Simulation summary

formula	space group	system	theory	atomic volume [Å³ per atom]	experiment
Nb2O5	No. 59	-	MACE-MPA-0 (machine-learned potential)	14.7	Nb2O5 (C2/c): volume = 11.91 Å³/atom (diffraction)
MoSiC2	No. 156	-	r2SCAN	11.5	-
wurtzite CdO	-	(11-20) in-plane biaxial strain of +2%	PBEsol	16.5	unstrained CdO (Fm-3m): volume = 12.94 Å³/atom (diffraction)
InTe	No. 194	+0.75% uniaxial deformation along [11-20]	r²SCAN+rVV10	36.1	unstrained InTe (Fm-3m): volume = 29.22 Å³/atom (diffraction)